Simulation summary

According to HSE06 hybrid DFT, PbCd3S4 [Pm] (+0.75% biaxial strain in the (001) plane) has a cell volume per atom of 27.7 A^3/atom.

According to DFT (PBEsol), Ba4SnGeBi4 [Cm] (-1.2% biaxial strain in the (010) plane) has a cell volume per atom of 36.3 A^3/atom.

According to DFT-LDA, NiAs-type IrSn (biaxial ε∥ = +1.5%, (112̄0) plane) has a cell volume per atom of 19.2 A^3/atom. Experimentally, unstrained IrSn (P63/mmc) has a volume of 19.05 Å³/atom (diffraction).

At the HSE06 hybrid DFT level, Pd₃Cu₂ [#166] shows a cell volume per atom of 13.9 A^3/atom.

At the MS-PBEl level, Cs₂H₂Te [#15] (biaxial ε∥ = +2%, (010) plane) shows a cell volume per atom of 39.1 A^3/atom.

At the DFT (PBEsol) level, Be₄CdSnS₆ [#10] shows a cell volume per atom of 15.0 A^3/atom.

According to DFT (PBEsol), UIrGa5 [P4/mmm] (+0.5% uniaxial strain along [100]) has a cell volume per atom of 17.5 A^3/atom. In experiments on unstrained UIrGa5 (P4/mmm), the volume is 17.96 Å³/atom (diffraction).

At the rev-vdW-DF2 level, Ge₂Bi₂S₅ [#164] (biaxial ε∥ = +1.2%, (0001) plane) shows a cell volume per atom of 23.7 A^3/atom.